DFT results

Ag8CoSn3Te4S8 (Fmm2) / HSE06 / calculated band gap E_g 0.0 eV
TaNb6Sb (Pm-3) / r2SCAN / magnetic moment 0.0 μB per atom
tetragonal dichromium boride / r2SCAN / theoretical density 6.88 g/cm^3 / energy above the convex hull of competing phases 66 meV/atom / cohesive energy of the solid 4.61 eV/atom / density of states at the Fermi level 0.71 per eV per atom [experiment: density 6.53 g/cm³ (CuAl2 type, theoretical (X-ray) density)]
CdSc2Se4 (Fd-3m), (100) surface / r2SCAN / surface energy σ 0.6 J/m²
BaZrN2 (P4/nmm) / DD-RSH-CAM with spin-orbit coupling / calculated lowest direct band-to-band transition energy minus band gap in DD-RSH-CAM 0.00 eV
ScHf36Si17C18 (P-6m2) / r2SCAN / ΔE_f -0.8 eV/atom
Mg5Pd3 (I4/mcm), (101) surface plane / r2SCAN+rVV10 / surface energy σ 1.1 J/m²
Tl2TeS4 (C2/m) / r2SCAN+rVV10, without spin-orbit coupling, at 300 K / DOS effective mass of electrons m_de 0.64 mₑ / density of states effective mass of holes m_dh 1.48 mₑ
AgSbSe (Pnma) / HSE06 / calculated band gap E_g 0.6 eV
SrAu2Se2 (I4_1/amd), (103) surface plane / r2SCAN / surface energy σ 0.4 J/m²
hafnium orthosilicate (F-43m) / r2SCAN / G-modulus 23 GPa / E-modulus 65 GPa [experiment: HfSiO4 (I41/amd): Young's modulus 297 GPa (powder, nanoindentation)]
Ti2NbSn (Cmcm) / r2SCAN / mean atomic volume 18 Å3/atom
DyPoBr (Pmmn) / r2SCAN+rVV10 (remark: with spin-orbit coupling) / energy above the convex hull of competing phases 32 meV/atom
AuScO2 (P6_3/mmc) / r2SCAN / B_0 150 GPa
CdGaPS (Pca21) / the study of doping limits (r2SCAN, against HSE06's band edges) / Fermi-level limit for hole doping, measured upward from the top of the valence band 0.48 eV / n-type dopability limit below the conduction-band minimum (CBM) -0.06 eV / larger of the doping-limit offsets E_C − E_lim(n) and E_lim(p) − E_V 0.48 eV
Mg3TeO6 (R-3), gap: HSE06, wavelength: 589, thickness: 500 / r2SCAN / calculated Kane energy at the minimum direct band gap 0.00 eV
ZrNb3C4 (R-3m), (01-18) surface plane / r2SCAN / electron work function 3.5 eV
Zn2SiS4 (I-42m) / DD-RSH-CAM / calculated E_g (DD-RSH-CAM) 4.85 eV
CaYCu4Si4 (P4/mmm) / fully quasi-harmonic phonons in HSE06 (with r2SCAN's k-mesh correction) / α_V/3 (300 K, full QHA, HSE06) 13.7 ppm/K
Hf3ZrO8 (P-1) / r2SCAN (on a learned potential's structures, which DFT didn't relax again where its forces were small, with any size correction from that potential's own relaxations) / copper interstitial migration energy along the most favorable pathway 1.808 eV
FePtSb4 (P2/m) / r2SCAN / ΔE_f -0.2 eV/atom
c-boron monoarsenide / r2SCAN / theoretical density 5.20 g/cm^3 / energy above the convex hull of competing phases 19 meV/atom / cohesive energy of the solid 4.63 eV/atom [experiment: density 5.22 g/cm³ (zincblende, 300 K)]
Ac2BiO2 (I4/mmm), (101) surface / r2SCAN / surface energy σ 0.7 J/m²
K2Dy4Cu4S9 (C2/m) / HSE06 (remark: 4f levels left out) / calculated minimum vertical gap between the valence and conduction bands 1.95 eV / calculated band gap with SOC 1.72 eV